Formula; Symmetry; Case; Theory; Remark; Result; observed
rocksalt BaTe; -; -; PET-OMat-S+D3(BJ) (machine-learned potential); -; mean atomic volume 42.8 Å³/atom; volume = 42.62 Å³/atom (diffraction)
Ge11Si; P3m1; -; SevenNet-0 (machine-learned potential); without LO-TO splitting; top zone-centre optical mode 310 cm⁻¹; -
AgCrSe2; R3m; -; PBE+U; -; maximum site-projected spin moment 3.396 μB; ordered moment = 2.55 μB (for Cr, powder neutron diffraction)
GaS; R-3m; biaxially strained by +2.4% in the (0001) plane; SevenNet-0+D3(BJ) (machine-learned potential); -; lowest optical-branch frequency at the BZ center (negative for an imaginary mode) 46.61 cm⁻¹; -
CdZnAsI; P3m1; -; PET-MAD-S 1.6+D3(BJ) (machine-learned potential); -; formation energy from the elements -0.44 eV atom⁻¹; -
2H-SiC; P63mc; started as wurtzite; PET-OMAD-S (machine-learned potential); -; ΔE relative to R3m 4.96 meV/atom; -
Ga3B2As4Sb; R3m; -; PET-OMAD-S (machine-learned potential); -; mean atomic volume 19.8 Å³/atom; -
TiVSi2; R-3m; -; PET-MAD-S 1.6 (machine-learned potential); -; lowest optical-branch frequency at the BZ center (negative for an imaginary mode) 231.5 cm⁻¹; -
2H-CuGaO2; P63/mmc; +1.6% biaxial strain in the (0001) plane; MACE-MPA-0+D3(BJ) (machine-learned potential); without LO-TO splitting; top zone-centre optical mode 680 cm⁻¹; unstrained CuGaO2 (rhombohedral delafossite, R-3m): highest zone-centre phonon = 729 cm⁻¹ (Raman spectroscopy)
tetragonal WO3; P4/ncc; biaxially strained by +1.2% in the (001) plane; DFT-PBEsol; -; mean atomic volume 13.8 Å³/atom; unstrained WO3 (P4/ncc): volume = 13.74 Å³/atom (diffraction)
ordered In0.125Ga0.75Al0.125N; Cm; under uniaxial strain of +3% in the [100] direction; LAK; -; calculated minimum direct band gap 2.067 eV; -
rutile SnO2; P42/mnm; +1% biaxial strain in the (001) plane; DFT (LDA); without LO-TO splitting; top zone-centre optical mode 728 cm⁻¹; unstrained SnO2 (rutile, P42/mnm): highest zone-centre phonon = 782 cm⁻¹ (single crystal, B2g, Raman active)
ordered Hf0.5Zr0.5S2; I-4m2; -; rev-vdW-DF2; -; lowest optical-branch frequency at the BZ center (negative for an imaginary mode) 44.41 cm⁻¹; -
HfTiVN3; I4mm; biaxially strained by -1% in the (001) plane; MACE-MPA-0 (machine-learned potential); -; mean atomic volume 10.1 Å³/atom; -
MgZn2Te3; P3m1; -; DFT-PBEsol; without LO-TO splitting; top zone-centre optical mode 276 cm⁻¹; -
InP; -; biaxially strained by +2% in the (001) plane, cell otherwise fixed; DFT-PBE; -; "average nearest-neighbor distance 2.615 Å; minimum first-shell distance around In 2.615 Å; maximum distance from In to its first-shell neighbors 2.615 Å"; -
B2 RhAl; Pm-3m; -; revPBE; -; "DOS within ~0.2 eV of E_F 0.296 states/eV per atom; average electron speed at the Fermi level 5.437 10⁵ m/s"; -
diamond cubic Si; Fd-3m; -; PET-OMat-S (machine-learned potential); -; K_0 86 GPa; bulk modulus = 98.8 GPa (diamond)
ordered SrZr0.5Ti0.5O3; I4/m; biaxially strained by -3% in the (110) plane; DFT-PBEsol; -; mean atomic volume 12.2 Å³/atom; -
Nd2O3; P-3m1; -; SevenNet-0 (machine-learned potential); -; mean atomic volume 15.7 Å³/atom; Nd2O3 (P321): volume = 15.35 Å³/atom (diffraction)
Li6BiAsO8; P2; -; SevenNet-l3i5 (machine-learned potential); -; mean atomic volume 9.8 Å³/atom; -
Ta2CSi; Pmmn; under 12 GPa; DFT-PBE; -; DOS within ~0.2 eV of E_F 0.515 states/eV per atom; -
LiZnP; F-43m; +2.25% uniaxial deformation along [110], cell otherwise fixed; HSE06@PBE; -; calculated E_g 1.87 eV; unstrained LiZnP (F-43m): band gap = 2.12 eV (95 K)
LiScF4; R-3m; -; HSEsol; -; calculated E_g 8.32 eV; -
wurtzite SnC; -; -; DFT-PBE; -; calculated minimum direct band gap 0.802 eV; -
ordered Si0.5Ge0.5; Pmma; biaxially strained by +2% in the (010) plane; DFT (LDA); -; mean atomic volume 21.3 Å³/atom; -
L10 NiPt; P4/mmm; alternating spin-up and spin-down (100) planes; DFT-PBEsol; -; calculated E_g 0.00 eV; Pt0.5Ni0.5 (alloy, disordered fcc, Fm-3m): band gap = 0 eV (a metal, no gap)
Hf3SnO8; Pmmm; -; DFT-r2SCAN; -; calculated minimum direct band gap 2.639 eV; -
ordered Ta0.25Nb1.75CN; C2; biaxially strained by +0.8% in the (001) plane; DFT-r2SCAN; -; "maximum distance from Ta to its first-shell neighbors 2.242 Å; lattice strain Δd/d_0 of the (001) planes -0.609 %"; -
CuGaS2; P3m1; -; SevenNet-l3i5 (machine-learned potential); -; formation energy from the elements -0.50 eV atom⁻¹; -
ZrSi4Ge5; I-4m2; -; r²SCAN+rVV10; -; DOS within ~0.2 eV of E_F 0.211 states/eV per atom; -
ordered Ga0.5Al0.5As0.5Sb0.5; P3m1; -; PBE+D4; doubtful: the gap is so narrow that the bands may be inverted; average electron effective mass 0.12 m_e; -